Formula & Space group & Case & Theory & Remark & Result & expt. \\
\hline
SnI2O6F2 & P21 & two-dimensional crystal, 2 layers & rVV10 & doubtful & electron affinity (EA) 4.43 eV & - \\
Y2LuScO6(001) surface & P21/c & 8.6 Å film & HSE06 & - & surface energy σ 1.31 J/m2 & - \\
Cr2Pt6B & - & (111)-oriented slab, about 14 Å thick (on the ordered crystal's own axes) & HSE06 & - & computed E_g 0.00 eV & - \\
Ge4SSe3 & P21/m & neutral S antisite on the Se site (S_Se) (site 2 of 3), 32-atom cell & DD-r2SCANH & - & computed largest energy gap near the Fermi level 1.503 eV; computed electronic gap between occupied and empty levels 1.503 eV & GeS0.25Se0.75 (alloy, Pnma): band gap = 1.27 eV (nanostructure, diffuse reflectance) \\